First-principles data

Task: estimate the DFT (LDA) result for Al2AsSb in P3m1 (+2% uniaxial strain along [1-100]).
Answer: energy relative to the unstrained cell 2.818 meV/atom and uniaxial stress, positive in tension 1.811 GPa

Q: What does PBEsol+D3(BJ) give for KC in No. 142?
A: The volume is 24.2 Å³/atom.
Experimentally, it has a volume of 26.00 Å³/atom (diffraction).

Task: estimate the DFT (LDA) result for SnGe3SSe3 in Pm (+3% uniaxial strain along [001]).
Answer: volume 22.4 Å³/atom

Q: What does DFT-PBE give for MnPdPtCo in No. 99?
A: The bulk modulus is 134 GPa.

Task: estimate the PET-MAD-S 1.6 (machine-learned potential) result for In3NP2 in P3m1.
Answer: lowest optical phonon at the zone centre (negative if imaginary) 46.25 cm⁻¹

Task: estimate the DFT (r2SCAN) result for MgW in No. 65 (-3% biaxial strain in the (010) plane).
Answer: density of states within about 0.2 eV of the Fermi level 0.524 states/eV per atom

Q: What does DFT-PBEsol give for Fe$_{3}$PdNi$_{2}$ in No. 12?
A: The density of states within about 0.2 eV of the Fermi level is 0.841 states/eV per atom, the spin polarisation near the Fermi level is -56.39 % and the largest spin moment on one atom is 2.715 μB.

Task: estimate the DFT (LDA) result for Cd4Te3Se in P-43m.
Answer: formation energy -0.39 eV/atom

Task: estimate the DFT-PBEsol result for BaCl2 in P-62m (-2% uniaxial strain along [0001]).
Answer: lattice constant a 8.066 Å, lattice constant c 4.510 Å, density 4.082 g/cm³, mean distance to the nearest neighbour 3.131 Å, shortest distance from Ba to its first shell of neighbours 3.038 Å and longest distance from Ba to its first shell of neighbours 3.322 Å
In experiments on unstrained BaCl2 (Pnma), the density is 3.9 g/cm³ (298 K). In experiments on unstrained BaCl2 (hexagonal, P-62m), a = 8.113, c = 4.675 Å.

Task: estimate the LAK result for Ru$_{11}$Pt in No. 25 (+1.5% uniaxial strain along [100]).
Answer: density of states within about 0.4 eV of the Fermi level 0.846 states/eV per atom

Q: What does DFT-PBEsol give for CaPbZrHfO$_{6}$ in No. 82?
A: The formation energy is -2.99 eV/atom.

Q: What does DFT-PBE give for YSc$_{2}$In$_{2}$N$_{5}$ in No. 160?
A: The lattice constant a is 3.318 Å, the lattice constant c is 40.17 Å, the density is 6.224 g/cm³, the mean distance to the nearest neighbour is 2.319 Å, the shortest distance from Y to its first shell of neighbours is 2.372 Å and the longest distance from Y to its first shell of neighbours is 2.390 Å.